First-principles data

* Bi3SbSTe5 in P1: PBE+D3(BJ) (remark: doubtful: it relaxed to a cell whose proportions differ from the given one's by over 8%) volume 32 Å^3/atom
* RbSn2AsBr2 in P-6m2: PET-OMat-S (machine-learned potential) volume 33 Å^3/atom
* NiW in R-3m: DFT-PBE volume 14 Å^3/atom
* In3ScAl2N6 in P31m: PET-OMat-S (machine-learned potential) volume 14 Å^3/atom
* LiZn in Pm-3m: revPBE volume 15 Å^3/atom [measured: LiZn (Fd-3m): volume 15.14 Å³/atom (diffraction)]
* HgZnSe2 in P3m1, at 4.5 gigapascals: DFT-r2SCAN volume 24 Å^3/atom
* GaAs: RPBE volume 25 Å^3/atom [measured: volume 22.59 Å³/atom (diffraction)]
* TiWO5 in Pmm2, uniaxially strained by +1.6% along [010]: DFT-PBE volume 14 Å^3/atom
* RuNiSi2 in P21, +1.6% (100) biaxial strain: PET-OMat-S (machine-learned potential) volume 12 Å^3/atom
* Lu2O2S in P-3m1: DFT-PBEsol volume 15 Å^3/atom
* LiAgV2O4 in P2/m: DFT-PBE volume 12 Å^3/atom
* Y2ScAlO6 in P-6m2, -0.5% (0001) biaxial strain: DFT-r2SCAN volume 13 Å^3/atom
* NaLiBa6N2 in P-6m2, +2% (0001) biaxial strain: DFT-PBEsol volume 42 Å^3/atom
* Li4Cl3Br in C2/m, +1.2% (010) biaxial strain: DFT-PBE volume 18 Å^3/atom
* AlB2-type YB2 in P6/mmm: PW91 volume 12 Å^3/atom [measured: volume 12.12 Å³/atom (diffraction)]
* CoFe in Cmmm: PET-OMat-S (machine-learned potential) volume 11 Å^3/atom [measured: CoFe (Pm-3m): volume 11.66 Å³/atom (diffraction)]